Simulation summary

We ran GGA-PBEsol on Sr6AlSb2 (P-62m) and found that its lattice parameter a is 8.617 Å, its unit-cell edge length c is 5.082 Å, its mass density is 4.046 g/cm3, its mean NN distance is 3.385 Å and its shortest interatomic distance is 3.277 Å.
We ran HSE on the point defect Cu_Cd in rhombohedral InCdAsS (R3m, #160) (on 1 of 7 sublattice sites) and found that its calculated largest spacing between adjacent energy levels near the Fermi level is 0.827 eV and its calculated gap between the highest occupied and lowest unoccupied levels is 0.000 eV.
We ran r²SCAN on the point defect Nb_V in cubic Rh3V (Pm-3m, #221) (on 1 of 8 sublattice sites) and found that its energy of substitution is -0.52 eV.
We ran GGA-PBEsol on the neutral point defect V_O (next to 3 Al and 1 Zn) in rhombohedral Al3InZn2O8 (R-3m, #166) (calculated in a cell of 28 atoms) and found that its calculated largest spacing between adjacent energy levels near the Fermi level is 1.278 eV and its calculated gap between the highest occupied and lowest unoccupied levels is 1.278 eV.
We ran GGA-PBEsol on the NiAs-type TiSe (11-20) surface (P63/mmc, #194) (thickness t = 6.7 Å) and found that its work function φ is 3.95 eV.
When monoclinic Al2Cu7Co (Pm, #6) is calculated with GGA-PBEsol, the average DOS within approximately ±0.4 eV of the Fermi level is 0.487 states/eV per atom, the spin polarization around the Fermi energy is -23.50 %, the highest spin moment of any atom is 0.856 μ_B and the ΔH_mix relative to Cu4Al (R-3m) and Co4Al (R-3m) is 17.66 meV per atom.
When a neutral K vacancy in KCNS (Pbcm) (32-atom cell) is calculated with r²SCAN, the average nearest-neighbor outward relaxation at the defect site is 0.226 Å and the maximum change in position of a host atom is 0.276 Å.
When the (100) surface of NaAlSe2 (I4/mcm) (7.5 Å film) is calculated with HSE, the calculated bandgap energy is 3.53 eV.
When the tetragonal Ga4Rh5Fe (110) surface (P4/mmm, #123) (thickness t = 4.2 Å) is calculated with GGA-PBEsol, the E_surf is 1.82 J m-2.
We ran r2SCAN+D3(BJ)-ATM+SOC on the neutral point defect V_C (next to 4 Ta and 2 Zr) in tetragonal Ta3ZrC4 (I4/mmm, #139) (calculated in a cell of 32 atoms) and found that its average DOS within approximately ±0.4 eV of the Fermi level is 0.299 states/eV per atom.
We ran r2SCANh on triclinic Cu2As2ClF9 (P1, #1) (distant dopant pair) (remark: not the ground state; doubtful: it includes the strain energy of another functional's geometry) and found that its pair binding energy (negative = bound) is -0.114 eV.
When the neutral point defect As_P (site 3 of 3) in monoclinic In6P5As (C2, #5) (36-atom supercell, referenced to the pure elements) is calculated with LDA, the formation enthalpy is 0.04 eV.
When orthorhombic Ga3NP2 (Imm2, #44) is calculated with GW (G₀W₀@r2SCAN), the calculated bandgap energy is 1.30 eV.
When monoclinic Ga4YMg2 (C2/c, #15) is calculated with HSE, the average DOS within approximately ±0.4 eV of the Fermi level is 0.349 states/eV per atom.
When C substituting for N in Hf3Zr6N (Cmc21) (1 in 4) is calculated with GGA-PBEsol, the energy of substitution is 2.35 eV.
When a neutral Pt vacancy (5-fold site) in Ca2Pt3PdAl4 (P-4m2) (30-atom cell, from the pure elements) is calculated with GGA-PBEsol, the formation enthalpy is 3.11 eV.
We ran r2SCAN+SOC on the point defect Sc_La in rhombohedral ZnLaSbS (R-3m, #166) (on 1 of 8 sublattice sites) (remark: doubtful: it includes the strain energy of another functional's geometry) and found that its energy of substitution is 1.28 eV.
We ran PBEsol+U+SOC on the point defect Fe_Pt in a sheet of PtS2 (with 25% iron) and found that its calculated largest spacing between adjacent energy levels near the Fermi level is 0.270 eV and its calculated gap between the highest occupied and lowest unoccupied levels is 0.000 eV.
We ran r²SCAN on the point defect Zr_Sc (6-fold site) in rhombohedral Sc7Cl12 (R-3, #148) (on 1 of 14 sublattice sites) and found that its energy of substitution is 1.36 eV.
When the point defect Ta_Mo (site 1 of 3) in triclinic VMo3S3Te5 (P1, #1) (on 1 of 6 sublattice sites) is calculated with optB88-vdW, the average DOS within approximately ±0.4 eV of the Fermi level is 0.475 states/eV per atom.
We ran r²SCAN on the point defect Cd_Hg in tetragonal GaHg2AgTe4 (I-42m, #121) (on 1 of 8 sublattice sites) and found that its energy of substitution is -0.72 eV.
We ran GGA-PBEsol on Ag substituting for Si in SiC2N4 (Pn-3m) (1 in 4) and found that its net spin magnetic moment per cell is 0.926 μ_B and its highest spin moment of any atom is 0.066 μ_B.
When orthorhombic In4Cu2Fe (Fmmm, #69) is calculated with PET-OMat-S (machine-learned potential), the average volume per atom is 18.6 Å³ per atom.
When the triclinic NbCuO3 (010) surface (P-1, #2) (thickness t = 18.0 Å) is calculated with HSE (remark: doubtful: it includes the strain energy of another functional's geometry), the E_surf is 0.56 J m-2.
When the tetragonal BiAgMg (001) surface (P4/nmm, #129) (thickness t = 6.9 Å) is calculated with HSE (remark: doubtful), the work function φ is 3.71 eV.
We ran r²SCAN on the point defect Ni_Co (site 4 of 5) in monoclinic Pt7Co5 (Cm, #8) (on 1 of 15 sublattice sites) and found that its average DOS within approximately ±0.4 eV of the Fermi level is 0.822 states/eV per atom, its spin polarization around the Fermi energy is -47.78 %, its net spin magnetic moment per cell is 36.66 μ_B and its highest spin moment of any atom is 2.220 μ_B.
We ran HSE on the point defect Hf_Ta in wolframite-type TaScO4 (on 1 of 4 sublattice sites) and found that its calculated largest spacing between adjacent energy levels near the Fermi level is 5.152 eV, its net spin magnetic moment per cell is 1 μ_B and its highest spin moment of any atom is 0.312 μ_B.
When undoped Zn3Ta2O8 (C2/c) is measured, the band gap is 4.5 eV (powder, UV-Vis diffuse reflectance). We ran HSE on Bi substituting for Zn (site 1 of 2) in Zn3Ta2O8 (C2/c) (1 in 6) and found that its calculated largest spacing between adjacent energy levels near the Fermi level is 3.122 eV, its calculated gap between the highest occupied and lowest unoccupied levels is 1.115 eV, its net spin magnetic moment per cell is 1 μ_B and its highest spin moment of any atom is 0.179 μ_B.
When the neutral point defect V_Se (site 1 of 8) in trigonal Sn4ZrS2Se8 (P3m1, #156) (45-atom supercell, referenced to the pure elements) is calculated with PET-MAD-S 1.6 (machine-learned potential) (remark: doubtful: it includes the strain energy of another functional's geometry), the formation enthalpy is 1.29 eV.
We ran r2SCAN+D3(BJ) on monoclinic SnIrS4 (P2/m, #10) and found that its average volume per atom is 19.2 Å³ per atom.
We ran r²SCAN on trigonal Sn2AsTe (P-3m1, #164) and found that its average DOS within approximately ±0.4 eV of the Fermi level is 0.436 states/eV per atom.
When orthorhombic Ni4PtPd3Co (Fmm2, #42) is calculated with r²SCAN, the mean bond length at the Pd site for 12-fold coordination is 2.645 Å.